At the MACE-MPA-0 (machine-learned potential) level, As5 In8 P3 (space group Pm, no. 6) (Pm-type order, 33% pairs of dissimilar atoms) shows an E_f of -0.24 eV atom⁻¹.
At the PBEsol+U level, Ba2 O6 Pb1 Ti1 (space group Fm-3m, no. 225) shows a cell volume per atom of 14.3 Å3/atom.
According to r²SCAN, Fe5 La3 O14 Ti1 (space group P321, no. 150) has a net magnetic moment μ of 0.22 Bohr magnetons per atom.
At the PET-OMAD-S (machine-learned potential) level, As2 Ga2 In1 N1 (space group P3m1, no. 156) shows an E_f of 0.00 eV atom⁻¹.
At the LAK level, Br3 Cl3 Cs2 Pb1 Sn1 (space group Pm, no. 6) (under an applied pressure of 4.5 GPa) shows a calculated band gap E_g of 1.74 eV.
According to GGA-PBE, θ-TaN (space group P-6m2) has a min. optical phonon freq. at Γ (imag. as negative) of 511.4 cm⁻¹.
According to rev-vdW-DF2, Cd1 O2 Pb1 (space group P4/nmm, no. 129) has a cell volume per atom of 17.3 Å3/atom.
At the PBE+D3(BJ) level, gamma-GaSe (space group R3m, no. 160) (under biaxial strain of +0.75% in the (0001) plane) shows an energy difference ΔE with respect to the unstrained lattice of 0.784 meV/atom and an average in-plane normal stress (+ tensile, − compressive) of 0.803 GPa.
At the r2SCAN+D3(BJ) level, Mo1 Se2 Te2 W1 (space group P-6m2, no. 187) shows a cell volume per atom of 22.8 Å3/atom.
At the GGA-PBEsol level, S1 Se1 Sn1 Zn1 (space group Amm2, no. 38) (under an applied pressure of 6 GPa) shows a N(E) within ~0.2 eV of E_F of 0.257 states/eV per atom and an average band velocity magnitude at E_F of 6.199 10⁵ m/s.
At the GGA-PBE level, a 2D form of Cr1 Mo1 O6 shows a mean nearest-neighbour (NN) spacing of 1.745 Å, a geometric thickness (center to center of the outermost atoms) of 6.867 Å, a unit cell dimension a of 3.578 Å, a b-axis lattice constant of 3.637 Å and a mean distance between the chromium site and the 5 closest atoms of 1.793 Å.
According to LDA, S3 Sb4 Te3 (space group Immm, no. 71) has a cell volume per atom of 25.6 Å3/atom.
According to r²SCAN, W3MoSi8 (space group P2/m) (-1.5% biaxial strain in the (010) plane) has a cell volume per atom of 13.1 Å3/atom.
According to SCAN, ScTaO4 (space group Cmmm) (-3.6% biaxial strain in the (001) plane) has a calculated minimum vertical band gap of 3.015 eV.
According to SevenNet-l3i5 (machine-learned potential), Al5 Co1 Mo1 Ti1 (space group P4/mmm, no. 123) (+1.5% [100] uniaxial strain, lateral dimensions fixed) has an energy difference ΔE with respect to the unstrained lattice of 1.661 meV/atom and a longitudinal stress in uniaxial tension (+) or compression (−) of 2.382 GPa.
According to LDA, Al2 In1 N4 Sc1 (space group I-4, no. 82) (remark: without LO-TO splitting) has a highest phonon wavenumber at q = 0 (without LO–TO splitting) of 685 cm⁻¹.
According to r²SCAN, Mg1 Mn6 Sn6 (space group P6/mmm, no. 191) (spin-restricted) (remark: doubtful: it includes the strain energy of another functional's geometry) has a total energy relative to the ferromagnetically initialized calculation of 1017 meV per Mn atom.
According to PET-OMat-S (machine-learned potential), HfZr2N3 (space group P63/mmc) has a bulk modulus B_0 of 236 GPa.
In experiments on unstrained Ba1 F4 Zn1 (Cmc21), the volume is 14.79 Å³/atom (10 K, diffraction). According to GGA-PBEsol, Ba1 F4 Zn1 (space group Cmc21, no. 36) ([100] axis strained uniaxially by -0.5%) has a cell volume per atom of 14.7 Å3/atom.
At the GGA-PBEsol level, Al1 In1 O2 (space group R-3m, no. 166) (keeping the AgAlO2 lattice) shows a N(E) within ~0.2 eV of E_F of 0.103 states/eV per atom.
At the GGA-PBE level, Ir1 Pd1 Sc1 (space group Imma, no. 74) shows an E_f of -0.65 eV atom⁻¹.
According to HSE06, Al1 Lu1 Nb2 O8 (space group Cm, no. 8) has a calculated band gap E_g of 4.76 eV.
According to r²SCAN, HfNbN2 (space group C2) has a unit cell dimension a of 10.89 Å, a b-axis lattice constant of 6.407 Å, a lattice constant c of 5.446 Å, a D_calc of 11.12 g/cm^3, a mean nearest-neighbour (NN) spacing of 2.183 Å and a conventional-cell β of 109.7 degrees.
At the MACE-MPA-0 (machine-learned potential) level, Nb1 O4 Y1 (space group Pmc21, no. 26) shows a bulk modulus B_0 of 120 GPa.